Formula, Symmetry, System, Functional, Result, experiment
LuRh3B2, P6/mmm, no spin, r2SCAN+rVV10, ΔEf -0.76 eV per atom, -
K2GeSi3O9, P63/m, -, r²SCAN, ΔEf -2.66 eV per atom, -
SnAgPd2, Fm-3m, -, r²SCAN, ΔEf -0.38 eV per atom, -
K2Cd2SnAs, P4mm, -, r²SCAN, volume per atom 29.7 Å3/atom, -
Tl2HgSr, P4/mmm, -, PBEsol, ρ 10.31 g cm⁻³; electronic density of states at the Fermi level N(EF) 0.58 per eV per atom, -
calcite-type InBO3, R-3c, -, r²SCAN, K0 174 GPa, bulk modulus 158 GPa (synchrotron powder XRD in a diamond anvil cell at room temperature)
SnNaP, P63mc, -, vdW-DF3-opt2, ρ 3.77 g cm⁻³; ΔE vs. competing phases -39 meV/atom, -
PtBa2H6, Fm-3m, -, isotropic Eliashberg theory in r2SCAN, Tc (isotropic Migdal–Eliashberg) 0.2 K, -
BiRa2, I4/mmm, -, r2SCAN+rVV10, volume per atom 49.0 Å3/atom, -
Ba2B3S6Br, P-1, -, DD-RSH-CAM with spin-orbit coupling, computed E_gap 4.87 eV, -
B1 thorium monoselenide, -, -, "r2SCAN+rVV10, for the best-conducting or the mean polarisation", lowest plasmon energy for the most conductive or the average polarisation 2.71 eV, -
KSr2IO6, R-3, -, r2SCAN+rVV10, static dielectric constant κ 9.9, -
LaTeCl, P4/nmm, -, "r2SCAN, of the electrons alone, at long wavelengths", refractive index 2.726; birefringence 0.236, -
Ge2ON2, Pbcn, -, r²SCAN, computed E_gap 3.36 eV, -
Al2ZnTa, I4/mmm, -, r²SCAN, total magnetic moment per atom 0.00 μ_B/atom, -
ScGaBr6, P312, -, r2SCAN+D4, total magnetic moment per atom 0.00 μ_B/atom, -
Tc2Zr, Fd-3m, -, r²SCAN, computed E_gap 0.00 eV, "Tc2Zr (C14, P63/mmc): band gap 0 eV (a metal, no gap)"
Ta2PdSe6, C2/m, -, PBEsol, ΔEf -0.71 eV per atom, -
ZrPbTl2S4, C2/c, -, r²SCAN, total magnetic moment per atom 0.00 μ_B/atom, -
V5P3, P63/mcm, -, r²SCAN, computed E_gap 0.00 eV, -
CsPSe2, C2/m, -, HSE06, ΔEf -0.65 eV per atom, -
thorium dicarbide (ThC2), P42/mmc, -, r²SCAN, volume per atom 16.1 Å3/atom, ThC2 (C2/c): volume 14.69 Å³/atom (diffraction)
calcium chlorite (Ca(ClO2)2), C2/m, -, DD-r2SCANH, computed E_gap 5.92 eV, -
SnCaCs2H6, P4mm, -, derived from G0W0 from r2SCAN (with r2SCAN's spin-orbit coupling added), computed absolute deviation of the G0W0 bandgap with spin-orbit coupling from 0.95 eV 0.05 eV, -